1. SrOsF$_6$ [R$\bar{3}$m]: SCAN+rVV10 computed E$_{gap}$ 0.74 eV
2. Y$_3$ScO$_6$ [R$\bar{3}$]: WC computed E$_{gap}$ 4.51 eV
3. TaTiNb5Pd [Immm]: r2SCAN computed E$_{gap}$ 0.00 eV
4. Sc$_4$AsS$_4$ [C2/m], +1.5% [100] uniaxial strain: HSE06 computed E$_{gap}$ 0.00 eV
5. Cu2ZnGaTe4 [Ama2]: HSE06 computed E$_{gap}$ 0.00 eV
6. As2Te3 [Pnma]: r2SCANh computed E$_{gap}$ 0.64 eV [experiment: As2Te3 (amorphous): optical gap = 0.87 eV]
7. TaMoNiAl [F$\bar{4}$3m], -0.75% [001] uniaxial strain: HSE06 computed E$_{gap}$ 0.00 eV
8. La$_2$Ni$_4$P$_3$ [I$\bar{4}$m2]: HISS+SOC computed E$_{gap}$ 0.00 eV
9. C$_{24}$H$_{56}$BiI$_9$N$_4$ [P$\bar{1}$], -1.5% [010] uniaxial strain: PBEsol computed E$_{gap}$ 2.10 eV [experiment: unstrained C24H56BiI9N4 (P-1): optical gap = 1.58 eV (absorption onset)]
10. Fe$_3$PtNi$_2$ [P3m1]: HSE06 computed E$_{gap}$ 0.00 eV
11. TaNb$_4$Ru$_5$ [P2/m], external pressure of 5 GPa: revTPSS computed E$_{gap}$ 0.00 eV
12. La$_2$TaNbO$_8$ [P$\bar{1}$]: HSE06 computed E$_{gap}$ 5.08 eV
13. CoSnO3 [R-3], -1% uniaxial strain along [0001]: HSE06 computed E$_{gap}$ 2.74 eV
14. Ti$_3$Mo$_5$ [P4/mmm], biaxially strained by +2.4% in the (110) plane, cell otherwise fixed: HSE03 computed E$_{gap}$ 0.00 eV
15. Sr$_3$Ge$_2$O$_7$ [I4/mmm], +3% [110] uniaxial strain: r2SCAN computed E$_{gap}$ 2.02 eV
16. AuCl3 [P21/c], at 0.5 GPa: PBEsol+D3(BJ) computed E$_{gap}$ 0.98 eV